In experiments on unstrained LaRh3B (Pm-3m), the volume is 15.42 Å³/atom (diffraction). DFT (PBEsol) gives perovskite-type LaRh<sub>3</sub>B (+1.5% uniaxial strain along [001]) a volume of 15.2 Å³/atom.

PBE+U predicts that monoclinic Tl<sub>2</sub>Ti<sub>3</sub>MnO<sub>9</sub> in C2/m has a volume of 14.3 Å³/atom.

DFT (PBE) gives monoclinic ordered AlP<sub>0.5</sub>As<sub>0.25</sub>Sb<sub>0.25</sub> in Cm a volume of 23.6 Å³/atom.

As measured, TiPd3 (Pm-3m) has a volume of 13.94 Å³/atom (diffraction). MACE-MPA-0 (machine-learned potential) gives L12 TiPd<sub>3</sub> in Pm-3m a volume of 15.1 Å³/atom.